According to r2SCAN+D3(BJ), rhombohedral CuSnS3 [R-3] (uniaxial strain ε = -1.5% along [0001]) has a softest optical mode frequency at q = 0 (negative if unstable) of 66.32 1/cm.
In experiments on GeS2 (Fdd2), the volume is 24.82 Å³/atom (diffraction). According to r2SCAN, orthorhombic GeS2 [Fdd2] has an average volume per atom of 28.0 A^3/atom.
According to r2SCAN, tetragonal K2TlVSe4 [I-42m] (P = 1 GPa) has a calculated min. direct gap of 1.463 eV.
At the PBEsol level, Ni3Sn-type La3Al [P6_3/mmc] shows an average volume per atom of 29.1 A^3/atom.
According to r2SCAN+D3(BJ), triclinic ZrAuCl6 [P-1] (biaxially strained by -2% in the (010) plane) has an average volume per atom of 24.6 A^3/atom.
At the GW (G0W0@r2SCAN) level, Ruddlesden-Popper Ba2ZrO4 [I4/mmm] (-4.5% biaxial strain in the (001) plane) shows a calculated Eg of 4.71 eV.
According to HSE06, cubic Na3AsSe4 [I-43m] has a ΔEf of -0.80 eV atom⁻¹.
At the PET-MAD-S 1.6 (machine-learned potential) level, orthorhombic ordered In0.25Al0.75P0.75Sb0.25 [Pmm2] shows a Debye temperature from elastic constants of 363.4 K.
According to PBEsol, Cs2TeCl4I2 [I4/mmm] (at 1.5 GPa) has a static dielectric constant κ of 9.4.
According to HSE06, cubic MgHf3O4 [Pm-3m] (constrained to the MgHf3N4 lattice) has a softest optical mode frequency at q = 0 (negative if unstable) of -420.4 1/cm.
According to SevenNet-0 (machine-learned potential), orthorhombic LuAuOS [Cmme] has an average volume per atom of 17.1 A^3/atom.
At the r2SCAN+D3(BJ)-ATM level, B5PAs3Sb [R3m] shows an average volume per atom of 14.0 A^3/atom.
According to PBEsol, Pb4SnS3Se2 [Imm2] (-1% biaxial strain in the (100) plane) (remark: without LO-TO splitting) has a highest-frequency Γ mode without LO–TO splitting of 219 1/cm.
As measured, unstrained Co2FeSi (L2_1, Fm-3m) has a saturation moment per atom of 1.477 μB (10.2 K). At the r2SCAN+SOC level, Heusler Co2FeSi (biaxially strained by +2.25% in the (001) plane) shows a magnetic moment of 1.50 μ_B/atom.
In the lab, NiAsS (P213) shows a volume of 15.34 Å³/atom (diffraction). At the LDA level, orthorhombic NiAsS [Pmn2_1] shows an average volume per atom of 14.9 A^3/atom.
According to PET-OMAD-S (machine-learned potential), LaNi2Ge2 [I4/mmm] (remark: without LO-TO splitting) has a highest-frequency Γ mode without LO–TO splitting of 236 1/cm.
At the SevenNet-0 (machine-learned potential) level, rhombohedral Y2ZnTiO6 [R-3] shows an average volume per atom of 12.1 A^3/atom.
At the r2SCAN level, tetragonal ScNbO4 [I4_1/a] shows a CBM effective mass of 1.84 m₀.
At the WC level, beta-HgS [F-43m] (+2% biaxial strain in the (001) plane) (remark: doubtful: the pseudopotential, basis or grid may have caused an error) shows a softest optical mode frequency at q = 0 (negative if unstable) of 196.1 1/cm.
According to r2SCAN+SOC, A15 Ti3Pd (remark: doubtful: the average over energy may be far from the value at the Fermi level itself, and can even change the other way) has a density of states within about 0.2 eV of the Fermi energy of 1.270 states/eV per atom.
At the r2SCAN level, LuLiSSe [R-3m] shows an average volume per atom of 21.3 A^3/atom.
According to HSE06, tetragonal TiZn2Al [P4/mmm] (remark: without LO-TO splitting) has a highest-frequency Γ mode without LO–TO splitting of 345 1/cm.
At the optPBE-vdW level, tetragonal Ti2CuGe [P4/mmm] (biaxially strained by -0.5% in the (001) plane) (remark: without LO-TO splitting) shows a highest-frequency Γ mode without LO–TO splitting of 307 1/cm.
According to r2SCAN, ZrRuAg2 [I4/mmm] has an average volume per atom of 16.9 A^3/atom.